Q: What does DFT-HSE06 give for ordered PbSe0.8Te0.2 (#166) (at 6 GPa)?
A: The theoretical minimum direct energy gap is 0.483 eV.

Q: What does HSEsol+SOC give for SrLa2O4 (#63)?
A: The theoretical minimum direct energy gap is 3.989 eV.

Q: What does DFT-r2SCAN give for CaSnF6 (#225) (at 4 GPa)?
A: The theoretical minimum direct energy gap is 6.964 eV.

Task: estimate the DFT-HSE06 result for Cd4ZnS2Te3 (#160).
Answer: theoretical minimum direct energy gap 0.979 eV and directionally averaged hole effective mass (harmonic mean) 0.283 mₑ

Q: What does DD-r2SCANH give for NaGeCl3 (R3c)?
A: The theoretical minimum direct energy gap is 6.506 eV.

Q: What does DD-r2SCANH give for Ga5AlP2As4 (#146) (+1.2% uniaxial strain along [1-100])?
A: The theoretical minimum direct energy gap is 1.663 eV.

Task: estimate the DFT-HSE06 result for InAl3P2As2 (#25) (on the lattice of GaAl3P2As2).
Answer: theoretical minimum direct energy gap 1.989 eV

Q: What does evGW@r2SCAN give for CaLiP (#194)?
A: The theoretical minimum direct energy gap is 3.524 eV.

Q: What does DFT-HSE06 give for FrK4Br5 (Immm) (+3.6% uniaxial strain along [010])?
A: The theoretical minimum direct energy gap is 5.240 eV.

Q: What does HISS give for PbO (#87) (+2.4% shear strain between [100] and [001])?
A: The theoretical minimum direct energy gap is 2.711 eV.
Experiment gives unstrained PbO (P4/nmm) a smallest direct gap of 2.84 eV (300 K, optical absorption).

Task: estimate the DFT-PBEsol result for GaAl2N3 (#156) (at 3 GPa).
Answer: theoretical minimum direct energy gap 3.056 eV
In the lab, GaAl2N3 (alloy, P63mc) shows a band gap of 4.87 eV (film, optical transmittance and reflectance).

Task: estimate the LAK result for InGaAlN3 (#186).
Answer: theoretical minimum direct energy gap 1.671 eV